Computed values

Calculations on the (110) surface plane of NbP (space group #109) (4.7 Å film) with LDA yield a work function of 5.0 eV. With PBEsol, we obtain for V_N× (next to 3 Ga and 1 Sc) in ScGaAl2N4 (space group #156) (32-atom cell) (remark: doubtful) a total spin magnetic moment of the cell of 0.119 μB and a maximum site-projected spin moment of 0.015 μB. Calculations on a sheet of Sn2S3Se (space group C2/m) (2 layers) with LDA yield an ionisation energy of 6.3 eV. Calculations on the (100) surface plane of MgCdHg3S5 (space group #44) (6.2 Å film) with PBEsol yield a surface energy γ of 0.4 J/m^2. With PBEsol, we obtain for P_S (site 2 of 2) in ordered ZnS0.5Se0.5 (space group #121) (25% P) a lattice parameter a of 5.426 Å, a c-axis lattice parameter of 22.52 Å, an average nearest-neighbor distance at the 4-coordinate dopant site of 2.312 Å and a change in average atomic volume of 0.086 %. Measurements on GeS (Pnma) find a band gap of 1.6 eV (nanostructure, 60 layers, absorption edge). With PBE0@PBE, we obtain for a sheet of orthorhombic GeS (space group Pnma) (3 layers) a theoretical E_gap of 2.8 eV. Calculations on the (111) surface plane of L12 Pt3Mn (space group #221) (9.1 Å film) with LDA yield a DOS near EF (about ±0.2 eV) of 1.047 states/eV per atom, a spin polarisation of the electronic states near the Fermi level of 3.26 % and a maximum site-projected spin moment of 4.097 μB. Calculations on the (010) surface of Ta2GeTe (space group Imm2) (7.2 Å film) with PBE (remark: doubtful: it includes the strain energy of another functional's geometry) yield a surface energy γ of 1.7 J/m^2. Calculations on Ga_Si (site 1 of 2) in 6R-CaSi2 (1 in 16) with r²SCAN yield a DOS near EF (about ±0.4 eV) of 0.133 states/eV per atom. With r²SCAN, we obtain for Nb_Ti in LiLaTi2O6 (space group #25) (1 in 8) (remark: doubtful: the moment doesn't fit the electron count, so bands are partly filled on this k-mesh) a total spin magnetic moment of the cell of 0.555 μB and a maximum site-projected spin moment of 0.062 μB. With r²SCAN, we obtain for Sb_Sn (next to 2 S and 4 Se) in a sheet of Sn2GeSSe5 (1 in 6) a lattice parameter a of 3.742 Å, a b-axis lattice constant of 19.41 Å, a vertical height h between the lowest and highest atoms of 3.244 Å, an average nearest-neighbor distance at the 6-coordinate dopant site of 2.688 Å and a relative variation of the area per atom of 0.154 %. Calculations on a sheet of GeSb2S2Te2 (space group R3m) (2 layers) with LDA (remark: doubtful) yield an ionisation energy of 5.3 eV.